Si3NbN4 in Pm-3m by PBE → density of states within about 0.2 eV of the Fermi level 0.439 states/eV per atom
zinc-blende CdSe in F-43m, -2.4% uniaxial strain along [001] by GW (G0W0 from PBE) → calculated band gap 1.20 eV; vs experiment: unstrained CdSe (zincblende, F-43m): band gap 1.7 eV (300 K)
trigonal gallium aluminum nitride (GaAl2N3) in #156 by PW91 → calculated smallest direct gap 3.046 eV; vs experiment: GaAl2N3 (alloy, P63mc): band gap 4.87 eV (film, optical transmittance and reflectance)
delta-AuSn in P63/mmc, at 6 GPa by PBEsol → change in volume -5.508 %
O3-NaRhO2 in R-3m by PBEsol → bulk modulus 129 GPa
tetragonal cadmium lead selenide (CdPbSe2) in #115 by r2SCAN → density 5.808 g/cm³, mean distance to the nearest neighbour 2.750 Å, lattice constant a 4.521 Å, lattice constant c 6.679 Å, mean distance from the Pb site to its 4 nearest neighbours 2.949 Å
cubic ordered Cs0.75Na0.25Cl in #221 by PBEsol → bulk modulus 16 GPa
AgAlSi in P4/nmm by PBEsol → density 5.384 g/cm³, mean distance to the nearest neighbour 2.511 Å, lattice constant a 3.890 Å, lattice constant c 6.640 Å, mean distance from the Ag site to its 13 nearest neighbours 3.035 Å
BiAgCs2Br6 double perovskite, at 1.5 GPa by HSE06@PBE → calculated band gap 2.05 eV; vs experiment: BiAgCs2Br6 (double perovskite, Fm-3m) at ambient pressure: band gap 1.9 eV
ε-HfH2 in #139 by PET-OMat-S (machine-learned potential) → formation energy -0.51 eV per atom; vs experiment: formation enthalpy -142 kJ/mol (H2 reaction calorimetry at 334 K)
rock salt MgS in #225, +2% biaxial strain in the (001) plane by PET-OMat-S (machine-learned potential) → energy relative to the unstrained cell 6.228 meV/atom, mean in-plane stress, positive in tension 2.691 GPa
rhombohedral cadmium tin oxide (CdSnO3) in #148, on the lattice of CdTiO3 by PBEsol → electron effective mass 0.21 electron masses
purple plague (AuAl2) in Fm-3m, -0.8% biaxial strain in the (110) plane by PBEsol → density 7.762 g/cm³, mean distance to the nearest neighbour 2.589 Å, shortest distance from Au to its first shell of neighbours 2.589 Å, longest distance from Au to its first shell of neighbours 2.598 Å, strain normal to the (110) plane 0.871 %; vs experiment: unstrained AuAl2 (fcc, Fm-3m): density 7.71 g/cm³ (X-ray density from lattice constant)
tetragonal AlB2P2As in #119, +1.5% uniaxial strain along [001] by PBEsol (remark: without LO-TO splitting) → highest zone-center phonon 690 cm⁻¹
cubic Li in #225 by PBE → density of states within about 0.2 eV of the Fermi level 0.490 states/eV per atom, mean Fermi velocity 7.999 10⁵ m/s, Drude plasma energy (mean over directions) 6.713 eV, resistivity times mean free path, ρλ (mean over directions) 9.268 10⁻¹⁶ Ω m²; vs experiment: Li (Im-3m): plasma energy 6.4 eV (by fitting optical data)
cubic molybdenum titanium nitride (Mo3TiN4) in #221 by PBE → volume 10.1 Å³ per atom